Calculated properties

| compound | symmetry | theory | result | expt. |
|---|---|---|---|---|
| NaTl-type LiAl | - | DFT (PBEsol) | ΔE_f -0.17 eV/atom | formation enthalpy = -48.6 kJ/mol (experimental value quoted from Barin's thermochemical tables) |
| Ga2AlBN4 | Pm, no. 6 | DFT (PBE) | hole effective mass (harmonic mean over directions) 0.587 m₀ | - |